Calculations on Y2BiO5 in P-1 with r2SCAN+rVV10 yield a volume of 14.3 Å³/atom. Calculations on Ba2Fe3O7 in I-4, No. 82 with r2SCAN meta-GGA yield a volume of 19.2 Å³/atom. Calculations on YFe2C2 in Fddd, No. 70 with r2SCAN meta-GGA yield a volume of 11.1 Å³/atom. With r2SCAN meta-GGA, we obtain for HfTa2Sn3 in C2/m, No. 12 a volume of 21.0 Å³/atom. With r2SCAN meta-GGA, we obtain for Cs2Ba2OTe2 in I4/mmm a volume of 40.6 Å³/atom. Calculations on Nb5CuB3 in Pmmn with r2SCAN meta-GGA yield a volume of 13.0 Å³/atom. In the lab, Al2SiO5 (P-1) shows a volume of 9.13 Å³/atom (diffraction). Calculations on Al2SiO5 in C2/c, No. 15 with r2SCAN meta-GGA yield a volume of 8.4 Å³/atom. With BEEF-vdW, we obtain for NaSrP in P4/nmm, No. 129 a volume of 26.1 Å³/atom.